DFT results

Mg2ZnCdSe4 (space group Cm) | WC | cell volume per atom 26.3 Å3/atom
AuAg (space group P-6m2) | WC | near-Fermi-level density of states (DOS, window half-width ≈ 0.2 eV) 0.302 states/eV per atom | average Fermi velocity 12.35 10⁵ m/s
Mn2ReFeB4 (space group Pm) | PET-OMat-S (machine-learned potential) | B_0 254 GPa
zincblende SiGe, uniaxial strain ε = +2.25% along [110] | r2SCAN | cell volume per atom 21.6 Å3/atom
silicon diselenide (space group Ibam) | AFQMC | cohesive energy E_c 3.832 eV per atom [experiment: SiSe2 (phase not stated): cohesive energy = 3.61 eV per atom (heats of formation)]
La2ZnSn (space group Pmm2) | r²SCAN+rVV10 | ΔH_f -0.61 eV per atom
rutile-type zirconia (space group P4_2/mnm) | PBEsol | theoretical min. direct gap 3.587 eV [experiment: ZrO2 (monoclinic, P21/c): smallest direct gap = 5.3 eV (electron energy loss spectroscopy)]
K2BrClF2 (space group I4mm) | SevenNet-0 (machine-learned potential) | cell volume per atom 24.6 Å3/atom
CuAl3As2Te2 (space group P-4m2) | MACE-MPA-0 (machine-learned potential) | cell volume per atom 25.6 Å3/atom
La3Cd2 (space group I4/mmm) | r2SCAN | cell volume per atom 31.5 Å3/atom
Sc3InO6 (space group P-3m1) | SevenNet-l3i5 (machine-learned potential) | modulus of rigidity (Hill average) 57.53 GPa | Young's modulus (Voigt–Reuss–Hill average) 152.9 GPa | second-order elastic constant C11 238.6 GPa | second-order elastic constant C12 147.7 GPa | second-order elastic constant C13 90.63 GPa | second-order elastic constant C33 216.6 GPa
AcInF6 (space group R-3m), at 8 GPa | r2SCAN | cell volume per atom 13.2 Å3/atom
Ni2Sn3 (space group P-3m1) | HSE06 | theoretical VBM–CBM gap 0.00 eV
NbW2Pd3 (space group P4/mmm) | HSE06 (remark: doubtful: it includes the strain energy of another functional's geometry) | ΔH_f -0.02 eV per atom
TiSi2C3 (space group Pmm2), cell parameters taken from ZrSi2C3 | TPSSh | theoretical min. direct gap 2.111 eV
NaIn3P2Se2 (space group P-4m2) | r2SCAN | cell volume per atom 28.1 Å3/atom